Calculated properties

## orthorhombic Be2Mn2Pt [Cmmm]
r²SCAN+rVV10 results
volume: 11.8 Å³ per atom

## monoclinic Rb2S2TeTi [C2/m]
HSEsol results
volume: 34.2 Å³ per atom

## orthorhombic ClCsF3I [Immm]
r²SCAN+rVV10 results
volume: 23.9 Å³ per atom

## hexagonal C4GaReV4 [P-6m2]
r2SCAN results
volume: 10.3 Å³ per atom

## monoclinic Cu2S3Sn [Cc]
PBE results
volume: 20.6 Å³ per atom
measured: volume = 20.06 Å³/atom (293 K, diffraction)

## orthorhombic Rb2Se3Zr [Cmc2_1]
PBE results
volume: 36.0 Å³ per atom

## tetragonal Ag2O4PRb [I-42m]
HSE06 results
volume: 15.3 Å³ per atom

## monoclinic Fe3MgMn2O8 [Cm]
r²SCAN+U results
volume: 10.9 Å³ per atom

## BaMgTl [P63/mmc]
r2SCAN results
volume: 34.4 Å³ per atom

## Zr2TiTe2 [I4/mmm]
r²SCAN+D4 results
volume: 25.1 Å³ per atom

## orthorhombic AsCV3 [Pnma], treated as non-magnetic
r2SCAN results
volume: 11.9 Å³ per atom
measured: AsCV3 (Cmcm): volume = 12.21 Å³/atom (diffraction)

## triclinic Li2MnNiO4 [P1]
r²SCAN+U results
volume: 8.5 Å³ per atom

## monoclinic FIPd [Pc]
rev-vdW-DF2 results
volume: 20.8 Å³ per atom

## CuFe2S3 [Cc]
r2SCAN results
volume: 18.8 Å³ per atom
measured: CuFe2S3 (Pnma): volume = 18.58 Å³/atom (diffraction)

## orthorhombic MnO2Ra [Cmce]
r²SCAN+U results
volume: 17.6 Å³ per atom

## LaBiAl2O6 [Imm2]
HSE06 results
volume: 10.9 Å³ per atom